Relaxed structures from a DFT study of Au on B's site in BP (F-43m)

They can include metastable forms and reference structures, such as a clean host or a free molecule. Learned potentials proposed many of the starting structures, and made any amorphous part.

A periodic cell (AuB26P27, charge -2), relaxed in DD-RSH-CAM:
54
Lattice="-6.8043 0 6.8043 0 6.8043 6.8043 -6.8043 6.8043 0" pbc="T T T"
P -3.394 3.396 3.388
P -5.666 5.667 3.383
P -7.927 7.93 3.383
B -9.065 4.529 4.536
B -4.529 4.535 4.536
B -6.796 6.798 4.536
B -9.063 9.061 4.537
P -5.664 3.39 5.659
P -7.932 5.663 5.662
P -3.38 5.666 5.659
P -10.212 7.93 5.659
P -5.66 7.933 5.662
P -7.929 10.206 5.659
B -6.794 4.53 6.805
B -9.068 6.8 6.804
B -4.524 6.796 6.804
B -11.307 9.099 6.823
B -6.798 9.066 6.805
B -9.09 11.3 6.823
P -7.926 3.383 7.925
P -10.215 5.668 7.925
P -5.659 5.663 7.934
P -7.933 7.933 7.934
P -3.377 7.928 7.925
P -10.198 10.2 7.897
P -5.667 10.213 7.925
P -12.34 8.069 8.081
P -8.057 12.331 8.082
B -9.058 4.538 9.065
B -11.314 6.812 9.098
B -6.796 6.798 9.076
B -13.588 9.089 9.096
B -9.068 9.068 9.075
B -4.535 9.058 9.065
B -11.328 11.332 9.075
B -6.808 11.311 9.096
B -9.083 13.588 9.098
P -7.928 5.666 10.212
P -10.2 7.909 10.196
P -5.664 7.93 10.212
P -12.487 10.2 10.196
P -7.909 10.2 10.196
P -10.196 12.491 10.197
B -9.093 6.832 11.311
B -11.332 9.067 11.34
B -6.824 9.101 11.314
B -13.573 11.3 11.314
B -11.304 13.569 11.311
P -8.099 8.113 12.31
P -12.297 12.287 12.31
P -10.198 10.2 12.48
Au -6.797 6.797 13.531
B -9.086 9.092 13.589
B -11.31 11.308 13.589

A periodic cell (AuB26P27, charge +1, net moment 1 μB), relaxed in DD-RSH-CAM with forces of up to 0.16 eV/Å left:
54
Lattice="-6.8043 0 6.8043 0 6.8043 6.8043 -6.8043 6.8043 0" pbc="T T T"
B -2.32 2.326 0.024
B -4.489 4.487 0.022
B -2.275 0.021 2.284
B -4.542 2.266 2.293
B -0.018 2.283 2.285
B -6.79 4.526 2.287
B -2.265 4.546 2.293
B -4.531 6.791 2.284
P -3.403 3.406 3.411
P -5.676 5.678 3.416
P -7.936 7.939 3.416
B -6.819 2.316 4.512
B -9.072 4.542 4.548
B -11.307 6.804 4.517
B -2.305 6.816 4.516
B -4.54 9.074 4.548
B -6.796 11.301 4.513
B -4.538 4.541 4.55
B -6.806 6.808 4.551
B -9.074 9.075 4.55
P -5.688 3.418 5.67
P -7.94 5.677 5.675
P -3.412 5.689 5.672
P -10.2 7.927 5.674
P -5.672 7.94 5.674
P -7.924 10.198 5.672
B -4.544 2.27 6.776
B -6.81 4.547 6.819
B -2.263 4.542 6.775
B -9.069 6.805 6.82
B -4.54 6.813 6.819
B -6.802 9.068 6.819
P -7.946 3.417 7.94
P -10.201 5.669 7.938
P -5.676 5.681 7.942
P -7.935 7.936 7.942
P -3.41 7.949 7.939
P -5.667 10.198 7.938
P -10.208 10.21 7.958
P -12.365 8.06 8.101
P -8.047 12.356 8.103
B -4.545 4.545 9.077
B -6.806 6.809 9.089
B -9.067 9.071 9.076
P -7.931 5.682 10.221
P -10.213 7.946 10.204
P -5.683 7.936 10.222
P -12.476 10.199 10.2
P -7.94 10.22 10.2
P -10.202 12.475 10.203
P -8.172 8.191 12.329
P -12.25 12.237 12.332
P -10.208 10.21 12.483
Au -6.809 6.809 13.449

A periodic cell (AuB26P27, net moment 2 μB), relaxed in DD-RSH-CAM with forces of up to 0.11 eV/Å left:
54
Lattice="-6.8043 0 6.8043 0 6.8043 6.8043 -6.8043 6.8043 0" pbc="T T T"
B -2.317 2.321 0.021
B -4.487 4.486 0.021
B -2.278 0.007 2.283
B -4.543 2.26 2.29
B -0.005 2.284 2.284
B -6.798 4.523 2.283
B -2.26 4.546 2.29
B -4.525 6.799 2.283
P -3.402 3.403 3.406
P -5.674 5.675 3.399
P -7.933 7.936 3.398
B -6.823 2.309 4.524
B -9.069 4.54 4.544
B -4.539 4.541 4.543
B -11.304 6.788 4.523
B -6.804 6.805 4.543
B -2.303 6.822 4.523
B -9.068 9.069 4.543
B -4.539 9.071 4.544
B -6.785 11.301 4.523
P -5.679 3.413 5.668
P -7.937 5.674 5.67
P -3.407 5.68 5.669
P -10.2 7.931 5.669
P -5.671 7.937 5.67
P -7.928 10.198 5.668
B -4.515 2.294 6.793
B -6.805 4.545 6.816
B -2.287 4.513 6.793
B -9.068 6.804 6.816
B -4.54 6.807 6.816
B -6.802 9.066 6.816
P -7.94 3.412 7.939
P -10.201 5.668 7.939
P -5.672 5.675 7.945
P -7.936 7.936 7.944
P -3.407 7.942 7.939
P -10.206 10.208 7.929
P -5.667 10.199 7.939
P -12.353 8.069 8.072
P -8.058 12.346 8.071
B -6.804 6.805 9.091
B -9.072 9.074 9.077
B -11.34 11.342 9.078
P -7.928 5.678 10.228
P -10.214 7.934 10.198
P -5.679 7.933 10.228
P -12.479 10.198 10.197
P -7.932 10.217 10.197
P -10.198 12.481 10.199
P -8.16 8.173 12.337
P -12.251 12.242 12.337
P -10.206 10.207 12.477
Au -6.803 6.806 13.451

A periodic cell (AuB26P27), relaxed in DD-RSH-CAM:
54
Lattice="-6.8043 0 6.8043 0 6.8043 6.8043 -6.8043 6.8043 0" pbc="T T T"
B -4.534 2.266 2.273
B -6.789 4.52 2.309
B -2.269 4.541 2.273
B -9.077 6.815 2.304
B -4.53 6.795 2.304
B -6.818 9.091 2.309
P -3.401 3.403 3.407
P -5.668 5.67 3.429
P -7.939 7.941 3.429
B -9.072 4.537 4.546
B -4.536 9.073 4.546
B -4.528 4.532 4.562
B -6.804 6.805 4.561
B -9.079 9.078 4.562
P -5.687 3.401 5.668
P -7.942 5.67 5.677
P -3.393 5.689 5.671
P -10.214 7.922 5.671
P -5.666 7.941 5.677
P -7.92 10.21 5.668
B -4.562 2.249 6.792
B -9.101 2.305 6.796
B -6.807 4.538 6.816
B -2.241 4.558 6.792
B -9.077 6.802 6.816
B -4.53 6.809 6.816
B -6.801 9.073 6.816
P -7.942 3.399 7.932
P -10.219 5.668 7.931
P -5.67 5.674 7.936
P -7.938 7.937 7.936
P -3.388 7.942 7.931
P -5.665 10.211 7.932
P -10.206 10.208 7.952
P -12.398 8.035 8.134
P -8.013 12.38 8.134
B -4.541 4.543 9.077
B -6.804 6.805 9.076
B -9.067 9.068 9.077
P -7.936 5.673 10.204
P -10.211 7.934 10.201
P -5.671 7.938 10.204
P -12.48 10.202 10.2
P -7.931 10.213 10.2
P -10.2 12.481 10.201
B -9.11 6.818 11.297
B -6.815 9.117 11.294
B -13.596 11.298 11.294
B -11.302 13.597 11.297
P -8.135 8.155 12.29
P -12.277 12.26 12.29
P -10.206 10.207 12.488
Au -6.804 6.805 13.477
B -11.311 11.306 13.6

A periodic cell (AuB26P27, charge +2, net moment 2 μB), relaxed in DD-RSH-CAM:
54
Lattice="-6.8043 0 6.8043 0 6.8043 6.8043 -6.8043 6.8043 0" pbc="T T T"
B -2.291 0.027 2.293
B -4.532 2.27 2.265
B -0.023 2.294 2.295
B -6.78 4.509 2.295
B -2.271 4.533 2.265
B -4.512 6.776 2.294
P -3.401 3.402 3.395
P -5.674 5.672 3.416
P -7.933 7.935 3.416
B -4.514 0.023 4.504
B -6.785 2.291 4.504
B -2.271 2.271 4.538
B -9.072 4.534 4.544
B -4.532 4.532 4.538
B -0.018 4.512 4.504
B -6.804 6.804 4.545
B -2.289 6.78 4.504
B -4.535 9.073 4.544
P -5.681 3.415 5.663
P -7.937 5.671 5.666
P -3.414 5.68 5.664
P -10.193 7.928 5.664
P -5.67 7.936 5.666
P -7.926 10.192 5.663
B -9.096 2.295 6.804
B -4.532 2.273 6.763
B -6.806 4.541 6.805
B -2.27 4.53 6.763
B -9.069 6.8 6.805
B -4.538 6.807 6.805
B -6.801 9.066 6.805
B -4.511 11.312 6.804
P -7.938 3.41 7.922
P -10.199 5.667 7.921
P -5.673 5.675 7.925
P -7.934 7.932 7.925
P -3.408 7.94 7.921
P -5.669 10.197 7.922
P -10.206 10.206 7.964
P -12.317 8.1 8.138
P -8.095 12.311 8.138
B -4.547 4.547 9.071
B -6.803 6.804 9.064
B -9.06 9.061 9.071
P -7.934 5.671 10.182
P -10.202 7.946 10.206
P -5.673 7.936 10.182
P -12.468 10.209 10.206
P -7.943 10.202 10.206
P -10.21 12.465 10.206
P -8.132 8.14 12.282
P -12.279 12.272 12.282
P -10.206 10.206 12.478
Au -6.804 6.804 13.573

A periodic cell (AuB26P27, charge +2), relaxed in DD-RSH-CAM:
54
Lattice="-6.8043 0 6.8043 0 6.8043 6.8043 -6.8043 6.8043 0" pbc="T T T"
B -2.338 2.339 0.045
B -4.465 4.464 0.045
B -2.27 0.024 2.255
B -4.544 2.259 2.304
B -0.018 2.275 2.258
B -6.785 4.528 2.258
B -2.259 4.544 2.304
B -4.533 6.779 2.255
P -3.401 3.402 3.41
P -5.678 5.677 3.397
P -7.929 7.93 3.397
B -6.819 2.311 4.524
B -9.065 4.542 4.539
B -4.541 4.542 4.531
B -11.309 6.801 4.531
B -6.804 6.804 4.534
B -2.298 6.807 4.531
B -9.066 9.066 4.531
B -4.542 9.065 4.539
B -6.788 11.296 4.524
P -5.686 3.427 5.662
P -7.933 5.676 5.664
P -3.423 5.684 5.664
P -10.184 7.923 5.664
P -5.674 7.931 5.664
P -7.921 10.18 5.662
B -4.523 2.283 6.747
B -2.28 4.52 6.747
B -6.808 4.55 6.812
B -9.061 6.8 6.812
B -4.546 6.808 6.812
B -6.799 9.057 6.812
P -7.944 3.431 7.938
P -10.179 5.662 7.938
P -5.678 5.68 7.938
P -7.929 7.927 7.938
P -3.428 7.945 7.938
P -5.663 10.177 7.938
P -10.206 10.206 7.952
P -12.334 8.084 8.068
P -8.077 12.328 8.068
B -4.542 4.54 9.064
B -6.804 6.804 9.092
B -9.065 9.067 9.064
P -7.92 5.681 10.228
P -5.687 7.927 10.228
P -10.211 7.955 10.195
P -12.462 10.192 10.188
P -7.95 10.219 10.188
P -10.201 12.457 10.195
P -8.198 8.215 12.363
P -12.213 12.196 12.363
P -10.206 10.206 12.463
Au -6.804 6.804 13.397
